First-principles data

compound & symmetry & case & measured & functional & remark & result \\
\hline
titanium iron oxide (TiFeO$_3$) & R32 & - & - & MACE-MPA-0 (machine-learned potential) & - & stiffness matrix element C44 25.62 GPa; ν (Hill average) 0.417; longitudinal sound speed in the polycrystalline material 6.669 km s⁻¹; speed of sound (shear waves, polycrystal) 2.519 km s⁻¹; elastic Debye temperature θ$_D$ 382.4 K \\
Sn$_2$GeCSi$_4$O$_{16}$ & C2 & - & - & DFT (LDA) & doubtful: it includes the strain energy of another functional's geometry & SnGeSi$_2$O$_8$–SnCSi$_2$O$_8$ mixing energy (C2 endmembers as reference) 1.433 meV/atom \\
2H-SnS2 & P-3m1 & sheet, 4 layers & - & SevenNet-0+D3(BJ) (machine-learned potential) & - & cleavage energy 0.29 J m⁻² \\
ordered Sn$_{0.5}$Ge$_{0.25}$Si$_{0.25}$ & R3m & Sb substituting for Sn (Sb$_{Sn}$) (next to 1 Ge and 3 Si), 6.25% Sb doping & - & DFT-r2SCAN & - & density of states N(E) averaged over approximately E$_F$ ± 0.4 eV 0.178 states/eV per atom \\
ordered TiSi$_{0.5}$Ge$_{0.5}$ & Cmmm & (0 1 0)-oriented surface, slab thickness = 8.6 Å & - & vdW-DF-C09 & - & density of states N(E) averaged over approximately E$_F$ ± 0.2 eV 0.730 states/eV per atom \\
protactinium carbide (PaC$_2$) & I4/mmm & (0 0 1)-oriented surface, slab thickness = 12.2 Å & - & DFT (LDA) & - & vacuum work function 4.81 eV \\
wurtzite CdSe & - & (10$\bar{1}$0)-oriented surface, slab thickness = 11.2 Å & CdSe (wurtzite, P63mc): ionisation energy = 6.62 eV (photothreshold) & DFT-PBEsol & - & ionization energy 5.67 eV \\
cubic spinel Ge$_3$N$_4$ & - & - & - & vdW-DF-C09 & doubtful & hole effective mass (harmonic mean over directions) 0.764 m0 \\
WSeS & C2/m & 2D slab, 4 monolayers & - & r²SCAN+D3(BJ) & - & average distance from each atom to its closest neighbor 2.443 Å; vertical distance between the top and bottom atoms 22.72 Å; average interlayer distance d 6.430 Å \\
r-BN & R3m & sheet, 3 layers & - & LDA (VWN) & - & electron effective mass m* 0.49 m0 \\
ordered Ta$_{0.25}$Nb$_{0.75}$O$_2$ & C2/m & - & - & CHGNet 0.3.0 (machine-learned potential) & - & average volume per atom 12.1 A^3/atom \\
Lu-Ir-Cu-Zn compound Lu$_4$IrCuZn$_2$ & R$\bar{3}$m & (10$\bar{1}$0)-oriented surface, slab thickness = 4.1 Å & - & DFT-r2SCAN & - & average distance from each atom to its closest neighbor 2.726 Å; slab thickness d between the centres of the outermost atoms 3.578 Å; shortest interatomic distance 2.598 Å \\
BiRb₂K & F4̄3m & - & - & DFT-r2SCAN & doubtful & hole effective mass (harmonic mean over directions) 0.919 m0 \\
ordered Ga$_{0.5}$Al$_{0.5}$N & P3m1 & - & - & PET-OMat-S (machine-learned potential) & - & formation enthalpy -0.98 eV/atom \\
TiGa3 & Pm-3m & neutral Ti-on-Ga antisite, 32-atom cell, Ga-rich & - & DFT-r2SCAN & doubtful & defect formation enthalpy ΔH$_f$ 0.23 eV \\
scandium indium aluminum oxide (Sc$_2$InAlO$_6$) & R3 & neutral O self-interstitial (O$_{i}$), 40-atom simulation cell & - & DFT-PBE & - & maximum host-atom displacement Δr$_{max}$ 0.644 Å \\
B2 CoAl & Pm-3m & (110) surface, 11.9 Å film & - & MEAM (force field) & - & surface energy σ 1.77 J m⁻² \\
bismuth telluride (Bi$_2$Te$_3$) & R$\bar{3}$m & - & a = 4.376, c = 30.39 Å (trigonal), density = 7.74 g/cm³ (hexagonal, 298 K) & PBE+D3(BJ) & - & cell length a 4.379 Å; cell length c 30.18 Å; crystallographic density D$_x$ 7.957 g/cc; average distance from each atom to its closest neighbor 3.100 Å; average interlayer distance d 10.06 Å \\
GeSi$_3$C$_3$Sn & P3m1 & (11$\bar{2}$0)-oriented surface, slab thickness = 6.8 Å & - & DFT-r2SCAN & doubtful: it includes the strain energy of another functional's geometry & surface energy σ 1.01 J m⁻² \\
ordered Ge$_{0.5}$Si$_{0.5}$O$_2$ & C222$_1$ & (1 1 0)-oriented surface, slab thickness = 10.2 Å & - & PBE+D3(BJ) & - & conduction band minimum below the vacuum level 4.36 eV \\
NbSn$_2$S$_4$Se$_2$ & Cm & - & - & PBE+D3(BJ) & - & average volume per atom 22.8 A^3/atom \\
3C-SiC & - & - & volume = 10.35 Å³/atom (diffraction) & MS2 & - & average volume per atom 10.3 A^3/atom \\
MoCrAl & I4mm & - & - & DFT-PBEsol & - & cell length a 3.067 Å; cell length c 8.797 Å; crystallographic density D$_x$ 7.021 g/cc; average distance from each atom to its closest neighbor 2.545 Å; shortest interatomic distance 2.491 Å \\
manganese platinum arsenide (MnPtAs) & F$\bar{4}$3m & - & - & DFT-PBEsol & - & net magnetic moment μ 1.33 Bohr magnetons per atom \\